NbMoPt₆ (space group P6̄m2) by optB88-vdW => cell volume per atom 15.8 Å³ per atom
Hg (space group P6/mmm), -0.8% uniaxial strain along [0001] by PET-MAD-S 1.6 (machine-learned potential) => cell volume per atom 27.1 Å³ per atom; vs experimental value: unstrained Hg (P21/c): volume 45.13 Å³/atom (diffraction)
3C-SiC (space group F4̄3m), biaxially strained by +1% in the (111) plane by GFN1-xTB (tight binding) => computed band gap 1.89 eV; vs experimental value: unstrained SiC (β (cubic, diamond-type), F-43m): band gap 2.2 eV
PtAu (space group P4/mmm), biaxially strained by +0.5% in the (110) plane by PBEsol => unit cell dimension a 2.808 Å, c 4.052 Å, crystal density 20.38 g/cm3, mean NN distance 2.808 Å, shortest Au–neighbor distance in the first coordination shell 2.808 Å, longest center-to-vertex distance in the Au coordination polyhedron 2.846 Å
B2 KBr by optB88-vdW => cell volume per atom 30.9 Å³ per atom; vs experimental value: KBr (Fm-3m): volume 35.94 Å³/atom (diffraction)
LaYAl₂O₆ (space group I4̄2m), uniaxially strained by -1.5% along [001] by PBEsol => unit cell dimension a 5.288 Å, c 7.432 Å, crystal density 6.038 g/cm3, mean NN distance 1.984 Å, shortest Al–neighbor distance in the first coordination shell 1.858 Å, longest center-to-vertex distance in the Al coordination polyhedron 1.908 Å
Ge₅Si₆C₅ (space group Cm), at p = 4 GPa by LDA => longest center-to-vertex distance in the C coordination polyhedron 2.029 Å, change in cell volume -2.882 %
ZnGeN₂ (space group Pna2₁), constrained to the ZnSiN₂ lattice by HSE06@PBE => computed band gap 3.75 eV; vs experimental value: unstrained ZnGeN2 (orthorhombic, Pna21): band gap 3.3 eV
La₂CdTe₄ (space group I4̄2d) by PBE => cell volume per atom 32.6 Å³ per atom
InBr, 2D sheet by PET-OMat-S (machine-learned potential) => average two-dimensional elastic modulus E2D 13.13 N/m
Zn₅S₃SeTe (space group Imm2), biaxially strained by -1.5% in the (001) plane by PBEsol (remark: doubtful) => orientationally averaged effective hole mass (harmonic average) 0.443 m₀
γ-TiH (space group P42/mmc) by RPBE => density of states N(E) averaged over approximately EF ± 0.2 eV 0.547 states/eV per atom, average vF 2.565 10⁵ m/s
In₂BP₃ (space group P3m1) by PBEsol => formation energy per atom 0.11 eV/atom
CsCl-type TiFe, biaxially strained by +3.6% in the (001) plane by AM05 => average vF 3.813 10⁵ m/s, energy relative to the unstrained structure 44.29 meV/atom, mean in-plane normal stress in the tension-positive convention 15.17 GPa
PtZrSe4, sheet by PBEsol => formation energy per atom -0.75 eV/atom
SnSiGe₂ (space group P3m1), P3m1 chemical order, 25% hetero-pairs by r²SCAN => computed band gap 0.00 eV
WMo₂ReS₈ (space group P6̄m2), biaxially strained by +2.4% in the (0001) plane by GFN1-xTB (tight binding) (remark: doubtful: it relaxed to a cell whose proportions differ from the given one's by over 8%) => computed band gap 0.00 eV
NbReSe₂Te₂ (space group P3m1) by PBE+D3(BJ) (remark: doubtful) => largest local magnetic moment (spin contribution) 0.128 μ_B
Ba2Te3 (space group I41md) by PBE => crystal density 5.483 g/cm3, mean NN distance 3.196 Å, unit cell dimension a 6.613 Å, c 18.21 Å, average distance from the Te site to the atoms in its nearest-neighbour shell 3.328 Å
KLaHf2O6 (space group Amm2) by revPBE => computed Eg (direct) 3.856 eV
Mo₂S₂SeTe (space group P3m1), uniaxially strained by -2% along [0001] by PBE+D3(BJ) => cell volume per atom 19.1 Å³ per atom
LaYNb2O8 (space group C2), +2.25% shear strain between [001] and [010] by MACE-MPA-0 (machine-learned potential) => energy relative to the unstrained structure 0.858 meV/atom, shear stress 0.898 GPa
Mn₂Ag₄GaSi (space group R3̄m) by SCAN => density of states N(E) averaged over approximately EF ± 0.2 eV 0.273 states/eV per atom, degree of spin polarisation around EF -14.58 %, largest local magnetic moment (spin contribution) 4.074 μ_B
AuCu₂I₃ (space group P3m1), [112̄0] axis strained by +2.4%, remaining dimensions unchanged by PET-OMat-S (machine-learned potential) => energy relative to the unstrained structure 2.581 meV/atom, axial stress under uniaxial loading (tensile positive) 1.109 GPa
AgCuBr₂ (space group P4̄m2) by PBE+D3(BJ) => cell volume per atom 23.5 Å³ per atom
CaHfFe4 (space group F-43m) by MACE-MPA-0 (machine-learned potential) => shear modulus (VRH average) 48.73 GPa, modulus of elasticity (Hill average) 128.0 GPa, elastic stiffness c11 167.2 GPa, elastic stiffness c12 87.81 GPa, elastic stiffness c44 55.91 GPa
Ba₂NbZrO₆ (space group P4/mmm), biaxially strained by -3% in the (100) plane by SevenNet-0 (machine-learned potential) => cell volume per atom 14.3 Å³ per atom
LaPb2TaO6 (space group C2/m) by r²SCAN => unit cell dimension a 10.07 Å, unit-cell parameter b 5.904 Å, c 6.270 Å, crystal density 8.859 g/cm3, mean NN distance 2.129 Å, ∠(a, c) of the conventional cell 123.4 degrees
SnOS (space group P213) by r²SCAN => computed band gap 0.33 eV
InGa₄AlN₆ (space group Cm), +2% (010) biaxial strain, out-of-plane dimension fixed by HSE06@PBE => computed band gap 2.42 eV
HgCdSTe (space group R3m) by PET-OMat-S (machine-learned potential) => B0 40 GPa
Na₂FeO₃ (space group Cmc2₁) by r2SCAN+rVV10 => largest local magnetic moment (spin contribution) 3.016 μ_B